Computed values

As measured, Ba3Er2P4S16 (Pbcn) has a volume of 24.56 Å³/atom (293 K, diffraction). revTPSS gives Ba3Er2P4S16 [Pbcn] a volume of 25.0 Å³ per atom. Measurements on FeWO4 (P2/c) find a volume of 11.26 Å³/atom (diffraction). BLYP predicts that ferberite (iron tungstate) [P2/c, no. 13] has a volume of 11.6 Å³ per atom. In the lab, Y2S3 (P21/m) shows a volume of 23.57 Å³/atom (293 K, diffraction). optB86b-vdW predicts that delta-yttrium sulfide [P2_1/m, no. 11] has a volume of 23.5 Å³ per atom. When Fe2CoGa (Fm-3m) is measured, the volume is 11.99 Å³/atom (diffraction). BEEF-vdW predicts that Fe2CoGa [F-43m] has a volume of 12.1 Å³ per atom. PBE+D3 predicts that cubic CdSc2S4 [Fd-3m, no. 227] has a volume of 21.8 Å³ per atom. r2SCAN+D4 gives full-Heusler Rh2MnGe a volume of 13.6 Å³ per atom. Measurements on HoN (Fm-3m) find a volume of 14.44 Å³/atom (diffraction). RPBE gives HoN [Fm-3m] a volume of 14.8 Å³ per atom. B3LYP gives Ta2AlC MAX phase [P63/mmc] a volume of 14.6 Å³ per atom. In the lab, K2Hg(CN)4 (Fd-3m) shows a volume of 23.61 Å³/atom (diffraction). SCAN gives cyanospinel potassium tetracyanomercurate a volume of 23.5 Å³ per atom. In experiments on GdN (Fm-3m), the volume is 15.62 Å³/atom (diffraction). vdW-DF3-opt2 gives GdN [Fm-3m] a volume of 15.2 Å³ per atom. Experimentally, VOCl (Pmmn) has a volume of 16.44 Å³/atom (diffraction). revPBE+D3 predicts that VOCl [Pmmn] has a volume of 15.8 Å³ per atom. In the lab, CuInS2 (I-42d) shows a volume of 21.04 Å³/atom (diffraction). BLYP gives chalcopyrite copper indium sulfide a volume of 23.3 Å³ per atom. As measured, Tl2S (R3) has a volume of 28.91 Å³/atom (diffraction). r2SCANh gives carlinite (thallium(I) sulfide) a volume of 30.7 Å³ per atom. Measurements on Tl4Nb2S11 (P-1) find a volume of 25.44 Å³/atom (diffraction). HSE06+D3 predicts that triclinic Tl4Nb2S11 [P-1, no. 2] has a volume of 24.4 Å³ per atom. In the lab, TaRh3 (Pm-3m) shows a volume of 14.38 Å³/atom (diffraction). optB86b-vdW predicts that L12 TaRh3 has a volume of 14.5 Å³ per atom. As measured, ScRu (Pm-3m) has a volume of 16.43 Å³/atom (diffraction). r2SCAN predicts that B2 ScRu has a volume of 16.3 Å³ per atom. When Li2B4O7 (I41cd) is measured, the volume is 8.89 Å³/atom (diffraction). MACE-MPA-0 (a learned potential that was trained on PBE), at its own relaxed structure and not DFT's gives tetragonal lithium tetraborate [I4_1cd, no. 110] a volume of 9.7 Å³ per atom. r2SCAN+rVV10 predicts that NaH3Se2O6 [P21/c] has a volume of 11.4 Å³ per atom. In the lab, CdGa2S4 (I-4) shows a volume of 22.37 Å³/atom (diffraction). HSEsol predicts that defect chalcopyrite CdGa2S4 [I-4] has a volume of 22.2 Å³ per atom. In experiments on TiAu2 (I4/mmm), the volume is 16.74 Å³/atom (diffraction). SCAN gives TiAu2 [I4/mmm] a volume of 16.4 Å³ per atom. Experiment gives Ba2B10O17 (P-1) a volume of 10.64 Å³/atom (296 K, diffraction). LAK predicts that Ba2B10O17 [P-1] has a volume of 10.8 Å³ per atom. As measured, ThS2 (Pnma) has a volume of 22.29 Å³/atom (diffraction). HSE06 predicts that cotunnite-type thorium disulfide has a volume of 22.3 Å³ per atom. When Li2Se (Fm-3m) is measured, the volume is 18.05 Å³/atom (diffraction). HSE06 predicts that antifluorite lithium selenide has a volume of 17.9 Å³ per atom. Experiment gives Ga4SnSe7 (Pc) a volume of 26.25 Å³/atom (293 K, diffraction). vdW-DF-cx predicts that monoclinic Ga4SnSe7 [Pc, no. 7] has a volume of 26.3 Å³ per atom.